AgZnAlS3 in Cm was studied in r²SCAN (remark: without LO-TO splitting), where its top zone-centre optical mode equals 479 cm⁻¹.
Within GGA-PBEsol, Ru2SiGe3 in P3m1 (remark: without LO-TO splitting) is found to have a top zone-centre optical mode of 312 cm⁻¹.
Ni5Ag in P4/mmm was studied in EAM (force field) (remark: without LO-TO splitting), where its top zone-centre optical mode equals 294 cm⁻¹.
Within r²SCAN, Ge5S2Se2Te in R3m (remark: without LO-TO splitting) is found to have a top zone-centre optical mode of 265 cm⁻¹.
Within PET-OMAD-S (machine-learned potential), W2N in P63/mmc ((0001)-plane biaxial strain: +1.6%) (remark: without LO-TO splitting) is found to have a top zone-centre optical mode of 575 cm⁻¹.
Ba2MgInZn2Ga4 in C222 ((001)-plane biaxial strain: -1.5%) was studied in r²SCAN (remark: without LO-TO splitting), where its top zone-centre optical mode equals 247 cm⁻¹.
Within r²SCAN, Fr2CuAgTiS4 in C222 (+2% uniaxial strain along [010], other dimensions held) (remark: without LO-TO splitting) is found to have a top zone-centre optical mode of 416 cm⁻¹.
Within r²SCAN, Ga3AlP2Sb2 in R3m (uniaxial strain ∥ [11-20]: +2.4%, transverse dimensions constant) (remark: without LO-TO splitting) is found to have a top zone-centre optical mode of 424 cm⁻¹.
InAl2B2N5 in Imm2 was studied in r²SCAN (remark: without LO-TO splitting), where its top zone-centre optical mode equals 947 cm⁻¹.
Sr2ScTaO6 in I4/m was studied in MACE-MPA-0 (machine-learned potential) (remark: without LO-TO splitting), where its top zone-centre optical mode equals 793 cm⁻¹.
AgCuIn2S2Te2 in C2 was studied in PET-OMAD-S+D3(BJ) (machine-learned potential) (remark: without LO-TO splitting), where its top zone-centre optical mode equals 301 cm⁻¹.
Within PET-OMAD-S (machine-learned potential), LaPtIn3 in I4mm (-2% biaxial strain in the (001) plane) (remark: without LO-TO splitting) is found to have a top zone-centre optical mode of 191 cm⁻¹.
Within LDA, CrPb4 in Im-3m (remark: not the ground state; without LO-TO splitting) is found to have a top zone-centre optical mode of 193 cm⁻¹.
RaInO6I in P312 was studied in r2SCAN+D3(BJ)-ATM (remark: without LO-TO splitting), where its top zone-centre optical mode equals 694 cm⁻¹.
Within HSE06+D3, BeSe in P4/nmm (uniaxial strain ε = -0.5% along [100]) (remark: without LO-TO splitting) is found to have a top zone-centre optical mode of 636 cm⁻¹. When BeSe (F-43m) is measured, the highest zone-centre phonon is 501 cm⁻¹ (film, Raman scattering).
Within PET-OMAD-S (machine-learned potential), C15 ZrCr2 (remark: without LO-TO splitting) is found to have a top zone-centre optical mode of 323 cm⁻¹.
AlSnSe3 in P-31m (with the lattice vectors of InSnSe3) was studied in rVV10 (remark: without LO-TO splitting), where its top zone-centre optical mode equals 257 cm⁻¹.
HgZn5Se6 in P3m1 was studied in GGA-PBEsol (remark: without LO-TO splitting), where its top zone-centre optical mode equals 239 cm⁻¹.
Within HSE06, ZrZn2Ge in P4/mmm (remark: without LO-TO splitting) is found to have a top zone-centre optical mode of 243 cm⁻¹.
Within r2SCAN+D3(BJ), TaNbSSe3 in P3m1 (remark: without LO-TO splitting) is found to have a top zone-centre optical mode of 363 cm⁻¹.
Within r²SCAN, MgAg2SiSe4 in I-42m (+3% uniaxial strain along [001], other dimensions held) (remark: without LO-TO splitting) is found to have a top zone-centre optical mode of 405 cm⁻¹.
Within GGA-PBEsol, Ga5AlP6 in Pmm2 (remark: without LO-TO splitting) is found to have a top zone-centre optical mode of 440 cm⁻¹.
post-perovskite CaSnO3 was studied in r²SCAN (remark: without LO-TO splitting), where its top zone-centre optical mode equals 695 cm⁻¹.
Within r²SCAN, Rb2Sc2F4Br3Cl in I4mm ((001)-plane biaxial strain: -1.5%) (remark: without LO-TO splitting) is found to have a top zone-centre optical mode of 608 cm⁻¹.